First-principles data

MgZrRuRh (P-43m)
functional: r2SCAN+rVV10
density of states within about 0.4 eV of the Fermi energy: 0.455 states/eV per atom

InGaZnO4 (R3m), biaxial ε_∥ = +1%, (10-10) plane
functional: r2SCAN
m_e*: 0.22 m_e
experimental value: unstrained InGaZnO4 (R-3m): electron mass 0.2 m_e (Seebeck coefficient against carrier density)